Computed values

Formula, Symmetry, System, Method, Remark, Result, observed
GaBNAs, "P-6m2, No. 187", under biaxial strain of +1% in the (0001) plane, HSE06+D3(BJ), -, calculated smallest valence-to-conduction band gap at the same k-point 0.639 eV, -
ordered In0.75Al0.25P0.5Sb0.5, "Pmm2, No. 25", -, PBEsol, without LO-TO splitting, highest phonon wavenumber at q = 0 (without LO–TO splitting) 349 cm-1, -
SiP, C2/m, -1.5% uniaxial strain along [010], HSE06+D3(BJ), -, calculated electronic band gap 1.18 eV, unstrained SiP (Cmc21): band gap = 1.71 eV
KRbBi2S4, C2, -, PET-OMAD-S (machine-learned potential), -, softest optical mode frequency at q = 0 (negative if unstable) 45.19 cm-1, -
ordered Zr0.5Ti1.5BS, "P3m1, No. 156", -, r²SCAN, -, formation energy -1.26 eV per atom, -
AgSrO2, "C2/m, No. 12", "+2.4% strain along [001], no Poisson relaxation", PBEsol, doubtful, static dielectric constant 19.2, -
Rh7Ru, "Fm-3m, No. 225", at the lattice parameters of RuPt7, PBEsol, doubtful, electronic DOS in a window of about ±0.2 eV centered on the Fermi energy 1.490 states/eV per atom, -
HfLi2N2, "P-3m1, No. 164", -, r²SCAN, -, lattice constant a 3.235 angstrom; lattice parameter c 5.421 angstrom; ρ_calc 7.447 g/cc; mean nearest-neighbour (NN) spacing 2.096 angstrom, "a = 3.253, c = 5.457 Å (hexagonal)"
PdNiGe, P4/nmm, -, AM05, -, average volume per atom 13.3 Å³/atom, -
Cs6Ag3AuI2, I4mm, -, HSE06, -, calculated electronic band gap 0.65 eV, -
Ag7Sn, Fm-3m, +0.5% biaxial strain in the (111) plane, GFN1-xTB (tight binding), -, strain energy Es 0.533 meV per atom; mean biaxial stress (tension positive) 0.904 GPa, -
Al2InP3, "I-4m2, No. 119", under biaxial strain of -1% in the (001) plane, PBEsol on HSE06 bands + SOC, -, orientation-averaged electron mobility at 300 K 416.0 cm2/V·s; 300 K electron mobility averaged within the strain plane 353.1 cm2/V·s; μe at 300 K (⊥ strained plane) 541.6 cm2/V·s; Tr(μh)/3 at T = 300 K 189.0 cm2/V·s; mean μp within the strained plane at T = 300 K 194.8 cm2/V·s; mobility of holes along the normal to the strained plane at T = 300 K 177.4 cm2/V·s, -
CsCl-type AlRh, -, under biaxial strain of -3% in the (110) plane, r²SCAN, -, ρ_calc 8.493 g/cc; mean nearest-neighbour (NN) spacing 2.501 angstrom; shortest center-to-vertex distance in the Al coordination polyhedron 2.501 angstrom; longest center-to-vertex distance in the Al coordination polyhedron 2.592 angstrom; lattice strain perpendicular to the (110) planes 2.215 %, unstrained AlRh (Pm-3m): density = 8.1 g/cm³ (X-ray)
Mo2TiNb2, "I4/mmm, No. 139", -, PBEsol, -, "C33 278.7 GPa; C44 54.83 GPa; intraband plasma frequency ωp (isotropic average) 6.231 eV; free-carrier plasma energy in the ab plane 6.780 eV; c-axis Drude plasma frequency 4.953 eV; product of resistivity and electron mean free path, averaged over directions 6.076 10⁻¹⁶ Ω m²", -
K2RbCsOI2, "I4mm, No. 107", -, r²SCAN, -, average electron effective mass 0.36 m₀, -
ordered Li3Sb0.25As0.75, "Pm-3m, No. 221", -, PET-OMat-S+D3(BJ) (machine-learned potential), -, formation energy -0.76 eV per atom, -
Al2Mg2Se5, "P-3m1, No. 164", -, PBEsol+D3(BJ), -, calculated smallest valence-to-conduction band gap at the same k-point 1.336 eV, -
PbSb2S4, "R-3m, No. 166", -, sX-LDA, -, calculated electronic band gap 0.69 eV, "PbSb2S4 (zinkenite, F5_6 orthorhombic, Pnma): band gap = 1.38 eV (77 K, photoconductivity spectra)"
In3CuAgLa, "P-6m2, No. 187", -, LAK, doubtful: it includes the strain energy of another functional's geometry, formation energy -0.27 eV per atom, -
AuTi2C, "R3m, No. 160", -, PET-OMAD-S (machine-learned potential), -, softest optical mode frequency at q = 0 (negative if unstable) 92.32 cm-1, -
AgY2Mg, "Fm-3m, No. 225", -, AM05, -, average volume per atom 24.7 Å³/atom, -
Pd2InHf, P4/mmm, -, PBEsol, -, electronic DOS in a window of about ±0.2 eV centered on the Fermi energy 0.518 states/eV per atom; Fermi velocity averaged over the Fermi surface 4.228 10⁵ m/s, -
Ni2HfSi2, "I4/mmm, No. 139", -, HSEsol, without LO-TO splitting, highest phonon wavenumber at q = 0 (without LO–TO splitting) 512 cm-1, -
AgCuSn, Cc, -, PET-OMat-S (machine-learned potential), -, average volume per atom 18.2 Å³/atom, -